Task: estimate the r2SCAN+rVV10 result for Nb3Te4S2 in No. 12.
Answer: cell volume per atom 25 Å³ per atom

Task: estimate the DFT-r2SCAN result for the Zr-Zn compound Zr63Zn in No. 229.
Answer: cell volume per atom 23 Å³ per atom

Task: estimate the r2SCAN+rVV10 result for MgBeSi2P4 in No. 5.
Answer: cell volume per atom 19 Å³ per atom

Q: What does DFT-r2SCAN give for the palladium cadmium silicide Pd16CdSi15 in No. 8?
A: The cell volume per atom is 15 Å³ per atom.

Task: estimate the HSE06+D3 result for In7GaSb24S48 in Cm.
Answer: cell volume per atom 24 Å³ per atom

Task: estimate the DFT-r2SCAN result for the calcium beryllium phosphide CaBe2P2 in No. 164.
Answer: cell volume per atom 16 Å³ per atom

Q: What does r2SCAN+rVV10 give for Ga2SnBr6 in R3?
A: The cell volume per atom is 32 Å³ per atom.

Task: estimate the r2SCANh result for In8Al24SbP31 in No. 160.
Answer: cell volume per atom 22 Å³ per atom

Q: What does DFT-r2SCAN give for the lanthanum nickel silicide LaNi5Si3 in No. 63?
A: The cell volume per atom is 14 Å³ per atom.

Q: What does r2SCAN+D4 give for TaMoSe2S2 in P-6m2?
A: The cell volume per atom is 20 Å³ per atom.

Q: What does DFT-r2SCAN give for the Ca-Mg-Bi compound CaMg2Bi2 in No. 164?
A: The cell volume per atom is 30 Å³ per atom.
In experiments on it, the volume is 29.76 Å³/atom (diffraction).

Q: What does DFT-r2SCAN give for Fe3Ni6Ga in Cmmm?
A: The cell volume per atom is 11 Å³ per atom.